| Formula | Symmetry | System | experiment | Functional | Remark | Cell volume per atom [Å³ per atom] |
|---|---|---|---|---|---|---|
| ordered In0.5Al0.5P | P-4m2 | +0.8% biaxial strain in the (001) plane | - | DFT (PBE) | - | 23.6 |
| Ge2Sn | P3m1 | - | - | revPBE | - | 28.6 |
| HfTaNbC3 | P3m1 | - | - | PET-OMat-S (machine-learned potential) | - | 11.7 |
| CSi3O8 | C2 | - | - | DFT (PBEsol) | - | 11.8 |
| ordered Mg0.5Zn0.5O | P3m1 | -0.8% biaxial strain in the (0001) plane | - | rigid-ion Morse (force field) | - | 11.8 |
| Sn | P63/mmc | - | Sn (I41/amd): volume = 27.06 Å³/atom (298 K, diffraction) | SCAN | - | 35.2 |
| HfSn3O8 (hafnium tin oxide) | P2/m | -1.2% biaxial strain in the (001) plane | - | DFT (PBE) | - | 12.6 |
| IrPtGe2 | Pmn21 | -1.6% biaxial strain in the (001) plane | - | r2SCAN meta-GGA | - | 15.7 |
| ferroelectric orthorhombic HfO2 | - | - | HfO2 (P21/c): volume = 11.53 Å³/atom (diffraction) | SCAN | - | 10.9 |
| LuF3 (lutetium fluoride) | P-3c1 | - | - | MACE-MPA-0 (machine-learned potential) | - | 11.0 |
| Be3CoO4 (beryllium cobalt oxide) | I-42m | - | - | PET-OMat-S (machine-learned potential) | - | 8.2 |
| CsOs2O6 | Fd-3m | -3% biaxial strain in the (001) plane | - | DFT (PBE) | - | 14.3 |
| W2MoSi6 (tungsten molybdenum silicide) | C222 | +0.75% biaxial strain in the (001) plane | - | DFT (PBEsol) | - | 13.4 |
| hexagonal GeSb4Te7 | - | - | - | rev-vdW-DF2 | - | 31.6 |
| akimotoite (MgSiO3) | R-3 | - | volume = 8.75 Å³/atom (diffraction) | MACE-MPA-0 (machine-learned potential) | - | 9.0 |
| Ca3ZrSn2O9 | Cmmm | - | - | DFT (PBEsol) | - | 13.3 |
| ordered In0.5Ga0.5As | P3m1 | - | - | r2SCAN meta-GGA | - | 25.6 |
| WC-type TaN | - | -3% biaxial strain in the (0001) plane | unstrained TaN (P-6m2): volume = 10.78 Å³/atom (diffraction) | optB88-vdW | - | 10.4 |
| ZnGeN2 | R3m | - | ZnGeN2 (Pna21): volume = 11.40 Å³/atom (diffraction) | revPBE | - | 12.2 |
| ordered PbZr0.5Ti0.5O3 | P4mm | -0.8% uniaxial strain along [100] | - | PET-OMat-S (machine-learned potential) | - | 14.3 |
| YSc2InN4 (yttrium scandium indium nitride) | I4/mmm | - | - | optB88-vdW | - | 12.9 |
| RhCo2Ag | P3m1 | - | - | PET-OMat-S (machine-learned potential) | - | 13.5 |
| intermetallic Fe3CoMn3 | Cm | - | - | r2SCAN meta-GGA | doubtful | 10.1 |
| zircon LuVO4 | - | +1.5% uniaxial strain along [001] | unstrained LuVO4 (I41/amd): volume = 12.80 Å³/atom (298 K, diffraction) | DFT (PBE) | - | 13.2 |